Computed values

| Formula | Space group | Case | Method | Remark | Result | experiment |
|---|---|---|---|---|---|---|
| Ga2AlSbAs2 | I-4m2, #119 | - | DFT (PBEsol) | - | volume 24.7 Å³ per atom | - |
| ordered Cd0.25Zn0.75Te | Cm, #8 | - | DFT (PBEsol) | doubtful | static permittivity 11.3 | - |
| hcp Hf | P63/mmc, #194 | - | DFT (PBE) | - | volume 22.4 Å³ per atom | volume = 22.38 Å³/atom (diffraction) |
| TiSiO4 | P-421m, #113 | - | PW91 | - | calculated smallest direct gap 1.639 eV | - |
| GaTe | - | two-dimensional crystal | DFT (PBEsol) | - | mean electron mass 0.27 electron masses | - |
| CoNi | Imma, #74 | - | MACE-MPA-0 (machine-learned potential) | - | volume 11.0 Å³ per atom | - |
| Nb2Si3C3Sn2 | P3m1, #156 | - | rev-vdW-DF2 | - | density 5.830 g/cm³; mean distance to the nearest neighbour 2.108 Å; lattice constant a 3.133 Å; lattice constant c 18.21 Å; mean distance from the Nb site to its first shell of neighbours 2.697 Å | - |
| Ti3NbCo8 | P-4m2, #115 | ε_[110] = -1%, uniaxial | PET-OMat-S (machine-learned potential) | - | energy relative to the unstrained cell 0.813 meV/atom; uniaxial stress, positive in tension -2.120 GPa | - |
| Mg2AsCl | R3m, #160 | - | DFT-LDA | - | volume 24.8 Å³ per atom | - |
| Mn2InB2 | Cmmm, #65 | - | DFT (PBEsol) | - | longest distance from In to its first shell of neighbours 2.866 Å | - |
| CoAu3Cu2Sn6 | P-3m1, #164 | - | DFT (PBEsol) | - | energy of formation -0.13 eV per atom | - |
| Sc4InAlN6 | C2/m, #12 | ε_[001] = -1%, uniaxial | r2SCAN meta-GGA | without LO-TO splitting | top optical phonon 703 cm⁻¹ | - |
| cubic NbN | - | - | r2SCAN meta-GGA | - | mean Fermi velocity 8.989 10⁵ m/s; shear modulus (Hill average) 127.5 GPa; Young's modulus (Hill average) 338.3 GPa; energy relative to the P63/mmc structure 203.8 meV/atom; Poisson's ratio (Hill average) 0.327; longitudinal speed of sound in a polycrystal 7.736 km/s | shear modulus = 165 GPa (Voigt average of elastic constants measured by neutron scattering), Young's modulus = 360 GPa (cubic, 298 K), Poisson's ratio = 0.26 (sound velocity); NbN (hexagonal epsilon-NbN, P63/mmc): longitudinal speed of sound = 8.77 km/s (ceramic, 300 K, ultrasonic interferometry) |
| Y2ScAlO6 | P-6m2 | at 6 GPa | DFT (PBEsol) | - | static permittivity 17.3 | - |
| LaCr4Cu3O12 | Immm | - | PBE+U | - | energy of formation -2.04 eV per atom | - |
| Sc2Ge2Te5 | P-3m1, #164 | ε_biax = +0.5% in the (11-20) plane | r2SCAN+rVV10 | - | lattice constant a 4.184 Å; lattice constant c 17.17 Å; density 5.590 g/cm³; mean distance to the nearest neighbour 2.910 Å; shortest distance from Sc to its first shell of neighbours 2.841 Å; longest distance from Sc to its first shell of neighbours 3.090 Å | - |